Computed values

[PET-OMat-S (machine-learned potential)] ordered Cd0.5Zn0.5As2 (space group F222): bulk modulus B0 = 37 GPa
[MACE-MPA-0 (machine-learned potential)] HfNbRu2O8 (space group C2/m): bulk modulus B0 = 200 GPa
[MACE-MPA-0 (machine-learned potential)] VZn3 (space group Pm-3m): bulk modulus B0 = 128 GPa
[r2SCAN] LiRhZn2 (space group Fm-3m): bulk modulus B0 = 117 GPa
[SevenNet-0 (machine-learned potential)] NiAg4 (space group C2/m): bulk modulus B0 = 96 GPa
[PBE] AuCuHgI4 (space group P222): bulk modulus B0 = 15 GPa
[PET-OMAD-S (machine-learned potential)] W (space group Im-3m): bulk modulus B0 = 295 GPa; vs lab value: bulk modulus = 314 GPa (at low temperature)
[SevenNet-l3i5 (machine-learned potential)] Nb2PtNiSi2 (space group P2_1/m): bulk modulus B0 = 203 GPa
[rigid-ion Morse (force field)] ordered Ba0.5Sr0.5ZrO3 (space group P4/mmm): bulk modulus B0 = 181 GPa
[r2SCAN] MnSe (space group Cmc2_1): bulk modulus B0 = 52 GPa
[PBE] SnC7 (space group P-43m): bulk modulus B0 = 265 GPa
[SevenNet-l3i5 (machine-learned potential)] ordered InGa0.5Al0.5O3 (space group R3): bulk modulus B0 = 162 GPa
[LDA] Fe (space group Fm-3m) (remark: doubtful): bulk modulus B0 = 344 GPa; vs lab value: Fe (phase not stated): bulk modulus = 168 GPa (single crystal, 77 K, from single-crystal elastic constants)
[PBEsol] CsCl-type CsF (space group Pm-3m): bulk modulus B0 = 32 GPa; vs lab value: CsF (NaCl structure, Fm-3m): bulk modulus = 23.5 GPa (298 K, adiabatic)
[PET-OMAD-S (machine-learned potential)] AuCuSn2 (space group C2/m): bulk modulus B0 = 85 GPa
[PET-MAD-S 1.6 (machine-learned potential)] Al3Sb2As (space group P3m1): bulk modulus B0 = 55 GPa
[PET-OMat-S (machine-learned potential)] CdFe2O4 (space group I4_1/amd) (remark: doubtful): bulk modulus B0 = 148 GPa
[LDA] tausonite (SrTiO3): bulk modulus B0 = 200 GPa; vs lab value: bulk modulus = 174 GPa (perovskite, isotropic aggregate)
[PBEsol] wurtzite AlN: bulk modulus B0 = 202 GPa; vs lab value: bulk modulus = 200 GPa (polycrystal, ultrasonic)
[SevenNet-l3i5 (machine-learned potential)] Co4Ni3Al7 (space group P3m1): bulk modulus B0 = 141 GPa
[MACE-MPA-0 (machine-learned potential)] InAl3O6 (space group R3), on the lattice of GaAl3O6: bulk modulus B0 = 276 GPa
[PBEsol] HfZn2 (space group Fd-3m), on the lattice of HfCo2: bulk modulus B0 = 274 GPa
[PBE+D3] trigonal Te (space group P3_221): bulk modulus B0 = 31 GPa; vs lab value: bulk modulus = 23 GPa (298 K)
[PET-OMAD-S (machine-learned potential)] ordered NbAs0.25P0.75 (space group C2): bulk modulus B0 = 173 GPa
[PET-MAD-S 1.6 (machine-learned potential)] InBeN (space group Cmce): bulk modulus B0 = 68 GPa
[MACE-MPA-0 (machine-learned potential)] Ag5AsS4 (space group Cmc2_1): bulk modulus B0 = 20 GPa
[PET-OMAD-S (machine-learned potential)] PdAuIn8 (space group C222): bulk modulus B0 = 57 GPa
[optB86b-vdW] Mg3ZnO4 (space group P4/mmm): bulk modulus B0 = 164 GPa
[PBEsol] wurtzite InAs (space group P63mc): bulk modulus B0 = 55 GPa; vs lab value: InAs (F-43m): bulk modulus = 58 GPa
[PET-MAD-S 1.6 (machine-learned potential)] InGaAlP3 (space group Cm): bulk modulus B0 = 74 GPa
[PBE] Pd8PI (space group P-4): bulk modulus B0 = 121 GPa
[PET-MAD-S 1.6 (machine-learned potential)] cubic TlI: bulk modulus B0 = 18 GPa; vs lab value: TlI (Cmcm): bulk modulus = 17.1 GPa